Calculated properties

According to rev-vdW-DF2, rock-salt cerium monosulfide has a modulus of elasticity in shear (isotropic) of 53.2 GPa, a polycrystalline Young's modulus E of 132 GPa, a ν (polycrystalline) of 0.238, a stiffness matrix element C11 of 243 GPa, a stiffness matrix element C12 of 4.0 GPa and a stiffness matrix element C13 of 4.0 GPa.

According to PBE0, lanthanum hexaboride (LaB6) (Pm-3m) has a lattice parameter a of 4.139 Å. In the lab, LaB6 (Pm-3m) shows a = 4.17 Å (CaB6 type).

At the PBE0 level, K2Mn(SO4)2·2H2O (P-1) shows an E_f of -1.6 eV atom⁻¹. Experiment gives K2Mn(SO4)2(H2O)2 (phase not stated) a formation enthalpy of -743.7 kcal/mol, or -1.697 eV/atom (298 K).

According to HSE06 with spin-orbit coupling, sulvanite Cu3NbS4 (P-43m) (on the r2SCAN structure) has a calculated E_gap of 2.6 eV.

At the vdW-DF2 level, KOH (P21/c) shows an atomic volume of 15 Å3/atom. Experimentally, it has a volume of 14.04 Å³/atom (diffraction).

According to r²SCAN, lithium iron phosphate (LiFePO4) (Pnma) has a calculated E_gap of 1.4 eV.

According to revTPSS, Bi2Ga4O9 (Pbam) has a stiffness matrix element C33 of 197 GPa, a stiffness matrix element C44 of 60.3 GPa and a stiffness matrix element C66 of 69.0 GPa.

According to PBE+D3, Na2WO4 (Fd-3m) (remark: of the electrons alone, at long wavelengths) has a refractive index of 1.68 and a double refraction of 0.000. In experiments on it, the refractive index is 1.679 (powder, at 589 nm, grain immersion).